{"compound": "NdCo2B2", "space_group": "I4/mmm, no. 139", "method": "PBEsol", "volume per atom [A^3/atom]": 12.0, "experiment": "NdCo2B2 (P-1): volume = 12.69 Å³/atom (300 K, diffraction)"}
{"compound": "cubic perovskite cesium calcium hydride", "method": "r2SCAN", "volume per atom [A^3/atom]": 19.6}
{"compound": "MnCoSi2", "space_group": "C2/m, no. 12", "method": "r2SCAN", "volume per atom [A^3/atom]": 10.3}
{"compound": "RuZn3Cd3", "space_group": "C2/m", "method": "PBEsol", "volume per atom [A^3/atom]": 17.4}
{"compound": "Fe6PtPdNi2", "space_group": "P4mm, no. 99", "method": "r2SCAN", "volume per atom [A^3/atom]": 12.5}
{"compound": "ordered VNi5As0.5P0.5", "space_group": "I4/mmm, no. 139", "method": "PBEsol", "volume per atom [A^3/atom]": 11.5}
{"compound": "Mg3Hf3Zr", "space_group": "P6_3/m, no. 176", "method": "PBEsol", "volume per atom [A^3/atom]": 21.6}
{"compound": "BaSeAs2O8", "space_group": "C2/m", "method": "HSE06", "volume per atom [A^3/atom]": 15.2}
{"compound": "delafossite ScAgO2", "space_group": "R-3m", "method": "r2SCAN", "volume per atom [A^3/atom]": 13.8}
{"compound": "ZrTaNb6", "space_group": "Amm2", "method": "PBEsol", "volume per atom [A^3/atom]": 18.0}
{"compound": "Hf2NbC3", "space_group": "I4/mmm, no. 139", "method": "PBEsol", "volume per atom [A^3/atom]": 11.8}
{"compound": "IrCo4Pt", "space_group": "C2, no. 5", "method": "MACE-MPA-0 (machine-learned potential)", "volume per atom [A^3/atom]": 12.6}
{"compound": "TaNbO5", "space_group": "Cm, no. 8", "method": "PBEsol", "volume per atom [A^3/atom]": 17.7}
{"compound": "Nb2NiS4", "space_group": "P-1, no. 2", "method": "PET-OMat-S (machine-learned potential)", "volume per atom [A^3/atom]": 16.6}
{"compound": "Pd5PtAl2", "space_group": "I4/mmm, no. 139", "method": "PBEsol", "volume per atom [A^3/atom]": 14.3}
{"compound": "Sn3AsTe2", "space_group": "I4/mmm, no. 139", "method": "MACE-MPA-0 (machine-learned potential)", "volume per atom [A^3/atom]": 29.8}